With LDA, we obtain for a sheet of WMoTe4 [Pmn21] (1 layer) (remark: doubtful: it includes the strain energy of another functional's geometry) a ΔH_f of -0.05 eV atom⁻¹.
Calculations on a neutral vacant O site (4-fold site) in rhombohedral CdSnO3 (cadmium tin oxide) [R32, no. 155] (30-atom supercell) with PBE0 yield a calculated largest energy gap near the Fermi level of 1.211 eV and a calculated highest occupied to lowest unoccupied eigenvalue gap of 1.211 eV. In experiments on undoped CdSnO3 (Pnma), the optical gap is 3.0 eV (at an unstated temperature).